Calculated properties

beta-Sn3N4
functional: PET-OMat-S (machine-learned potential)
bulk elastic modulus: 110 GPa
measured: Sn3N4 (γ, spinel, Fd-3m): bulk modulus = 149 GPa (equation of state)

ZrTaNb2N4 in P3m1, no. 156
functional: PET-MAD-S 1.6 (machine-learned potential)
bulk elastic modulus: 246 GPa

Ba2BiPbS6 in C2/m
functional: SevenNet-l3i5 (machine-learned potential)
bulk elastic modulus: 48 GPa

B2 RhAl
functional: PBE
bulk elastic modulus: 196 GPa

Zn3Al2Ge3N8 in Pm, no. 6
functional: MACE-MPA-0 (machine-learned potential)
bulk elastic modulus: 98 GPa

H2CdTiO4 in Pm, no. 6
functional: MACE-MPA-0 (machine-learned potential)
bulk elastic modulus: 94 GPa

fcc Ir in Fm-3m, no. 225
functional: PBE
bulk elastic modulus: 350 GPa
measured: bulk modulus = 355 GPa (fcc)

ordered Mg0.75Zn0.25O in C2/m, no. 12
functional: PBEsol
bulk elastic modulus: 167 GPa

TiFe2C in Fm-3m, no. 225
functional: MACE-MPA-0 (machine-learned potential)
bulk elastic modulus: 429 GPa

ScGaAl4N6 in Cm, no. 8
functional: PET-MAD-S 1.6 (machine-learned potential)
bulk elastic modulus: 187 GPa

Ag2Y in Fd-3m, no. 227
functional: r2SCAN
bulk elastic modulus: 81 GPa

Lu2ScCd9 in P-3m1, no. 164
functional: PET-MAD-S 1.6 (machine-learned potential)
bulk elastic modulus: 61 GPa

zinc-blende CdTe
functional: LDA
bulk elastic modulus: 46 GPa
measured: bulk modulus = 42.4 GPa (zincblende)

AuGaSTe in R3m
functional: PET-OMAD-S (machine-learned potential)
bulk elastic modulus: 54 GPa

MnHg2Sn2 in Fmmm, no. 69
functional: MACE-MPA-0 (machine-learned potential)
bulk elastic modulus: 44 GPa

YB6 in Pm-3m, no. 221
functional: PBEsol
bulk elastic modulus: 178 GPa
measured: bulk modulus = 165.9 GPa (cubic CaB6-type, 300 K, synchrotron X-ray diffraction in diamond anvil cell)

2H-WTe2
functional: r2SCAN+rVV10
bulk elastic modulus: 41 GPa

cubic perovskite BaSnO3
functional: r2SCAN
remark: doubtful: two programs disagree under PBEsol
bulk elastic modulus: 158 GPa
measured: bulk modulus = 146 GPa (cubic, ceramic)

Al3PAs2 in Cc, no. 9
functional: PBE
bulk elastic modulus: 72 GPa

Ga3PAs2 in P3m1, no. 156
functional: PBEsol
bulk elastic modulus: 74 GPa

PNbO4 in Cmmm, no. 65
functional: PET-OMat-S (machine-learned potential)
bulk elastic modulus: 246 GPa

In3GaP4 in Cm
functional: PBEsol
bulk elastic modulus: 70 GPa

AuAgZn2 in Fm-3m
functional: PBE
bulk elastic modulus: 107 GPa

Li2AgPb in F-43m, no. 216
functional: PET-OMAD-S (machine-learned potential)
bulk elastic modulus: 44 GPa